compound	space group	case	lab value	theory	remark	result
Pt6GaAl	P4/mmm	-	-	r2SCAN	-	n(Al 3p) per atom summed over filled states 2.1; occupied Al 3p band centre relative to E<sub>F</sub> -5.06 eV
NiBiAs	Pmn2<sub>1</sub>	-	-	r2SCAN	-	E<sub>form</sub> -0.1 eV/atom
Ba<sub>2</sub>RhPtSn<sub>4</sub>	Amm2	-	-	r2SCAN	-	E<sub>form</sub> -0.8 eV/atom
CaLaPdZn	F-43m	-	-	r2SCAN	-	d<sub>NN</sub>(Ca–Zn) 3.15 Å; d<sub>NN</sub>(La–Pd) 3.15 Å
Zr4O	Cmce	-	-	r2SCAN	-	average Bader charge of Zr 0.37 e; average Bader charge of O -1.49 e
MnRhSi	P-62m	-	-	r2SCAN	-	partial DOS of Mn 3d states at E<sub>F</sub> per eV and Mn atom 0.21; partial DOS of Rh 4d states at E<sub>F</sub> per eV and Rh atom 0.25; partial DOS of Si 3p states at E<sub>F</sub> per eV and Si atom 0.17
Ti<sub>3</sub>ON<sub>3</sub>	I-43m	-	-	r2SCAN	metallic, and in good metals electrons carry most of the heat	Pugh ratio (K/G) 1.40; longitudinal sound velocity 8.74 km/s; transverse acoustic velocity 5.29 km/s; mean acoustic wave velocity 5.85 km/s; Debye temp. 791 K; minimal lattice thermal conductivity (k<sub>min</sub>) 2.2 W/m-K
PmGdO<sub>2</sub>I<sub>2</sub>	P4mm	-	-	r2SCAN+rVV10	4f levels left out	E<sub>hull</sub> 2 meV atom⁻¹; mass density 6.63 g/cm3; net magnetic moment excluding Pm 4f moments 0.00 μB per formula unit
Sc<sub>8</sub>IrPd<sub>2</sub>	C2/m	-	-	r2SCAN	-	lightness (L*) 75; a* -1; CIE 1976 b* coordinate 8; colour coordinate C* (CIELAB) 8
BiNiSc<sub>2</sub>O<sub>6</sub>	R3	-	-	r2SCAN+U shifted to the HSE06 gap	-	n<sub>⊥c</sub> (λ = 589 nm) 2.87; index of refraction along c at a wavelength of 589 nm 2.28
TaFe2B2	I4/mmm	-	-	r2SCAN	-	average Bader volume of Ta 12.0 Å³; average Bader volume of Fe 9.8 Å³; average Bader volume of B 9.2 Å³
TiAgZn2	P4/mmm	-	-	r2SCAN	-	shear modulus 48.8 GPa; modulus of elasticity in tension 128 GPa; Poisson's ratio σ 0.31; mass density 7.68 g/cm3; B 112 GPa; A^U 1.3
SrLaSn<sub>2</sub>	P4/mmm	-	-	r2SCAN	-	principal component of the electric field gradient at the strontium site -3.45 ×10²¹ V/m²; Sr quadrupolar asymmetry parameter η<sub>Q</sub> 0.00; Sr quadrupolar coupling magnitude 25.5 MHz; highest ν<sub>NQR</sub>(Sr) 4.25 MHz; principal component of the electric field gradient at the lanthanum site -5.55 ×10²¹ V/m²; La quadrupolar asymmetry parameter η<sub>Q</sub> 0.00
TbScGe<sub>2</sub>O<sub>7</sub>	C2	-	-	r2SCAN	4f levels left out	E<sub>hull</sub> 5 meV atom⁻¹; mass density 5.30 g/cm3
SmPdCd	P-62m	-	-	r2SCAN	-	d<sub>NN</sub>(Pd–Cd) 2.77 Å; d<sub>NN</sub>(Sm–Pd) 3.05 Å
Rb<sub>2</sub>Cr<sub>2</sub>SnSe<sub>6</sub>	C2/m	119Sn Mössbauer spectrum	-	r2SCAN+rVV10	-	chemical isomer shift of tin relative to SnO<sub>2</sub> or CaSnO<sub>3</sub> 1.50 mm/s; quadrupole splitting (QS) at the Sn site 0.15 mm/s; principal component of the electric field gradient at the tin site -1.83 ×10²¹ V/m²; Sn quadrupolar asymmetry parameter η<sub>Q</sub> 0.34
Sb	Pmma	-	Sb (amorphous): band gap 0.1 eV	r2SCAN+rVV10	-	calculated energy band gap 0.0 eV
Ta<sub>2</sub>VRh	Ama2	-	-	r2SCAN	-	mean atomic volume 16 Å3/atom
C<sub>8</sub>H<sub>12</sub>ClNO<sub>6</sub>	P-1	-	-	r2SCAN+rVV10	-	mean atomic volume 9 Å3/atom
Pd<sub>4</sub>Au<sub>5</sub>Ga	C2/m	-	-	r2SCAN	-	calculated energy band gap 0.0 eV
Sr2AcSbO6	P21/c	-	-	r2SCAN	-	calculated energy band gap 4.1 eV
LaHfRh<sub>2</sub>	P4/mmm	-	-	r2SCAN	-	principal component of the electric field gradient at the lanthanum site -21.2 ×10²¹ V/m²; La quadrupolar asymmetry parameter η<sub>Q</sub> 0.00; La quadrupolar coupling magnitude 106 MHz; highest ν<sub>NQR</sub>(La) 22.6 MHz; principal component of the electric field gradient at the hafnium site 5.37 ×10²¹ V/m²; Hf quadrupolar asymmetry parameter η<sub>Q</sub> 0.00
C<sub>3</sub>H<sub>9</sub>Br<sub>2</sub>N	P2<sub>1</sub>/c	-	volume 11.78 Å³/atom (296 K, diffraction)	r2SCAN+rVV10	-	mean atomic volume 11 Å3/atom
Ca<sub>2</sub>Zn<sub>5</sub>Si<sub>3</sub>	P-4m2	-	-	r2SCAN	-	reflectance dip wavelength 610 nm; reflectivity at the dip 58 %